compound; symmetry; case; theory; result; lab value
cesium lutetium sulfide CsLuS2; R-3m; -; r²SCAN+rVV10; "mass density 5.63 g/cm^3; energy above the convex hull of competing phases -87 meV atom⁻¹; cohesive energy 4.98 eV per atom"; -
CuKrI; P4/nmm; -; r²SCAN, of the electrons alone; "refractive index n 1.837; birefringence magnitude 0.272"; -
SmRh3B2; P6/mmm; (10-11) surface; PET-MAD, on a structure that it relaxed and DFT didn't; ΔE_ads of N* (MLFF energy, MLFF-optimised geometry) -1.80 eV; -
ilmenite-type MnZnO3; -; neutral oxygen vacancy; r²SCAN+U; ΔM_tot per vacancy 2 Bohr magnetons; -
lanthanum iridium boride LaIr4B4; P4_2/n; -; r2SCAN; E_form -0.64 eV per atom; -
Ga2In2PAs3 strained by +0% and capped with MgZn3Se3Te, cation layer first; -; -; PBEsol; absolute barrier strain 0.0333 %; -
PaRu3B; Pm-3m; (100) surface; r2SCAN; E_surf 2.65 J m-2; -
dimethyl(methylthio)borane at 450 °C; -; -; B3LYP-D3(BJ) saddle energies with OrbMol vibrations in transition-state theory and a hole-coating simulation; log₁₀(exposure to coat the hole/(Pa·s)) 5.58; -
titanium ditelluride; P6_3mc; -; r²SCAN+D4; mean atomic volume 28.3 Å³/atom; TiTe2 (P-3m1): volume = 26.76 Å³/atom (diffraction)
Ca3AsO; Pm-3m; -; r2SCAN; E_form -1.78 eV per atom; -
strontium palladium oxide SrPdO2; P4/mmm; (001) surface plane; r2SCAN; work function 1.90 eV; -
cerium molybdenum nitride Ce2MoN3; Immm; -; r²SCAN+rVV10; "mass density 8.20 g/cm^3; energy above the convex hull of competing phases 39 meV atom⁻¹; cohesive energy 6.27 eV per atom; density of states at the Fermi level 0.66 per eV per atom"; -